Calculated properties

formula, symmetry, lab value, method, result
rocksalt SrO, Fm-3m, a = 5.15 Å (rock salt), optB86b-vdW, a-axis length 5.154 Å
monoclinic Rb5Li6B11O22, C2, -, r2SCAN, a-axis length 11.648 Å; b-axis lattice constant 7.112 Å; cell length c 13.785 Å; lattice angle β 107.10 degrees
Ni3(BO3)2 kotoite, -, -, LDA, spin moment at the Ni site 1.44 Bohr magnetons
HoIr2, Fd-3m, volume 17.60 Å³/atom (diffraction), r2SCAN+D4, atomic volume 17.5 Å³ per atom
α-Mg2SiO4, -, formation enthalpy -2174 kJ/mol (298 K), BEEF-vdW, E_f -2.86 eV per atom
orthorhombic Ag2Nb(S2)(P2S6), Pnma, volume 20.92 Å³/atom (diffraction), r2SCAN+D4, atomic volume 21.1 Å³ per atom
chalcostibite CuSbS2, -, "optical gap 1.5 eV (surface oxidised to antimony oxide, optical measurements)", HSE06+D3, calculated band gap 1.71 eV
monoclinic Cs3Nb2AsSe11, Cc, -, r2SCAN+rVV10, calculated lowest direct bandgap 1.52 eV